- spinel CdAl2O4 in Fd-3m, -1.6% uniaxial strain along [001]: HSE06@PBE computed electronic band gap 4.41 eV
- zinc-blende tungsten carbide: r2SCAN meta-GGA computed electronic band gap 0.00 eV [lab value: WC (P-6m2): band gap 0 eV (a metal, no gap)]
- Cu₂HfSc in P4/mmm, #123, +1% [100] uniaxial strain: DFT (PBEsol) computed electronic band gap 0.00 eV
- InSc₃N₄ in C2/m, #12, (001) in-plane biaxial strain of -1%: DFT-LDA computed electronic band gap 0.58 eV
- zinc-blende GaP in F-43m: GW (G₀W₀@PBE) computed electronic band gap 2.23 eV [lab value: band gap 2.24 eV (sphalerite, 298 K)]
- wurtzite indium phosphide in P6₃mc, #186: DFT (PBEsol) computed electronic band gap 0.41 eV [lab value: InP (P63mc): band gap 1.42 eV (nanostructure, 300 K, photoluminescence)]
- ZnCdS₂ in P3m1, #156, ordered P3m1 structure with 25% unlike-atom pairs: DFT (PBEsol) computed electronic band gap 1.19 eV
- Mg₂GaAlIn₂O₈ in Pm, #6, +2% [001] uniaxial strain: DFT-LDA computed electronic band gap 1.90 eV
- Mo₄S₇Se in Cm, #8: GFN1-xTB (tight binding) (remark: doubtful: it relaxed to a cell whose proportions differ from the given one's by over 8%) computed electronic band gap 0.90 eV
- ferruccite (NaBF4) in Cmcm: GW (G₀W₀@PBEsol) computed electronic band gap 12.62 eV
- PbHfLaKO₆ in F4̄3m, #216: HSE06@PBE (remark: doubtful) computed electronic band gap 5.15 eV
- NiCo₂Ru in P4/mmm, #123: DFT (PBEsol) (remark: not the ground state) computed electronic band gap 0.00 eV